Calculated properties

Within PET-OMat-S (machine-learned potential), KMnP (P4/nmm) (at 2 GPa) (remark: not the ground state) is found to have a mean atomic volume of 22.9 Å³/atom. Measurements on KMnP (P4/nmm) at ambient pressure find a volume of 23.36 Å³/atom (diffraction).
In3GaSe3S (#156) (at 8 GPa) was studied in r²SCAN+rVV10, where its mean atomic volume equals 23.4 Å³/atom.
Within GFN1-xTB (tight binding), bcc niobium (+0.75% biaxial strain in the (001) plane) is found to have a mean atomic volume of 19.2 Å³/atom. Measurements on unstrained Nb (Im-3m) find a volume of 18.56 Å³/atom (diffraction).
MgCu2O3 (#59) (-1.5% biaxial strain in the (001) plane) was studied in CHGNet 0.3.0 (machine-learned potential), where its mean atomic volume equals 10.2 Å³/atom. When unstrained MgCu2O3 (Pmmn) is measured, the volume is 9.94 Å³/atom (diffraction).